DFT results

Task: estimate the DFT-LDA result for AgInCr4Se8 (F-43m) (-2.25% biaxial strain in the (111) plane).
Answer: net spin moment 0.85 μ_B/atom

Task: estimate the GGA-PBE result for MoCoSi (F-43m).
Answer: net spin moment 0.25 μ_B/atom

Q: What does PBE+U give for CrBaCsO3 (#64)?
A: The net spin moment is 0.50 μ_B/atom.

Q: What does GGA-PBEsol give for EuTiO3 (I4/mcm)?
A: The net spin moment is 1.36 μ_B/atom.
When it is measured, the saturation moment per atom is 1.346 μB (perovskite, slightly tetragonal at low temperature, powder, SQUID magnetometry).

Task: estimate the HSE06@PBE result for ReAg2Cl6 (R-3) (remark: not the ground state).
Answer: net spin moment 0.33 μ_B/atom

Task: estimate the WC result for Cu2NiCo (#25) (under uniaxial strain of +2% in the [100] direction).
Answer: net spin moment 0.49 μ_B/atom

Task: estimate the GGA-PBE result for CuMnB8 (#12).
Answer: net spin moment 0.05 μ_B/atom

Q: What does PBE+D4+U give for copper(II) metasilicate (#72)?
A: The net spin moment is 0.20 μ_B/atom.

Task: estimate the r²SCAN result for Ni2PtCoRu4 (#123).
Answer: net spin moment 0.61 μ_B/atom

Task: estimate the revTPSS result for VTiO4 (#119) (under uniaxial strain of +1% in the [001] direction).
Answer: net spin moment 0.17 μ_B/atom

Task: estimate the GGA-PBEsol result for CuAgCo (#156) (-3% equibiaxial strain in (0001)).
Answer: net spin moment 0.00 μ_B/atom

Task: estimate the AM05 result for MnFeAs (P-62m).
Answer: net spin moment 1.47 μ_B/atom

Q: What does PBE+U give for AlMn2F9 (#15)?
A: The net spin moment is 0.67 μ_B/atom.

Q: What does GGA-PBE give for CrZrN2 (#164) (remark: not the ground state)?
A: The net spin moment is 0.59 μ_B/atom.

Task: estimate the GGA-PBEsol result for SnCdCu2O4 (#164) (remark: doubtful).
Answer: net spin moment 0.08 μ_B/atom

Task: estimate the GGA-PBE result for Fe2Mn (#69) (+1.6% equibiaxial strain in (010)).
Answer: net spin moment 1.70 μ_B/atom